Calculated properties

1T-niobium ditelluride (space group P-3m1) (+1.5% isotropic strain within the (0001) plane) was studied in PBE+D3(BJ), where its calculated band gap Eg equals 0.00 eV. Experiment gives unstrained NbTe2 (C2/m) a band gap of 0 eV (a metal, no gap).
tetragonal O4TiV (space group I-4m2) (starting from the F222 structure) was studied in DFT-LDA, where its magnetic moment per atom equals 0.14 μ_B/atom.
monoclinic ordered Rb0.5Na0.5HO (space group Pm) was studied in DFT (PBE), where its calculated lowest direct bandgap equals 2.516 eV.
orthorhombic magnesium silicon nitride was studied in DFT (PBEsol), where its calculated lowest direct bandgap equals 4.484 eV. In the lab, MgSiN2 (Pna21) shows a smallest direct gap of 6.35 eV (film, optical transmittance).